According to DFT (PBEsol), a 2D form of Zn3CoBr8 has a maximum atom-resolved spin moment of 2.369 μ_B.

According to hybrid DFT (HSE06), a (110) film of MnZnS2 (about 7 Å thick ({100} on the underlying cubic axes)) has a maximum atom-resolved spin moment of 4.329 μ_B.

Measurements on CuRh2O4 (I41/amd) find an ordered moment of 0.56 μB (for Cu, reduced by quantum fluctuations, at 4 K, by neutron diffraction, on a powder). According to DFT (PBE), cubic spinel CuRh2O4 has a maximum atom-resolved spin moment of 0.235 μ_B.

According to DFT (LDA), Li2MnFeV2O8 [C2/m] has a maximum atom-resolved spin moment of 4.179 μ_B.

At the DFT (PBE) level, Li6VBr7Cl [I4mm] shows a maximum atom-resolved spin moment of 2.552 μ_B.

According to DFT (LDA), Se substituting for Br in Cs4Cl3Br [Pmmm] (1 in 4) (remark: doubtful) has a maximum atom-resolved spin moment of 0.457 μ_B.

At the optB88-vdW level, HgMnO3 [Pm-3m] shows a maximum atom-resolved spin moment of 2.608 μ_B.

At the DFT (LDA) level, KFeCl4 [P21/c] shows a maximum atom-resolved spin moment of 3.771 μ_B.

At the DFT (LDA) level, MnS(110) [Fm-3m] (8.5 Å slab) shows a maximum atom-resolved spin moment of 3.458 μ_B.

According to PBE+D3(BJ), a sheet of MnBi2Se2Te2 [R3m] (1 layer) has a maximum atom-resolved spin moment of 4.208 μ_B.

At the DFT (PBEsol) level, a neutral In vacancy in InN [F-43m] (32-atom cell) (remark: doubtful) shows a maximum atom-resolved spin moment of 0.223 μ_B.

At the DFT (PBEsol) level, a neutral Ge vacancy (site 1 of 2) in SnGe3O8 [Cmmm] (supercell size: 24 atoms) (remark: doubtful) shows a maximum atom-resolved spin moment of 0.348 μ_B.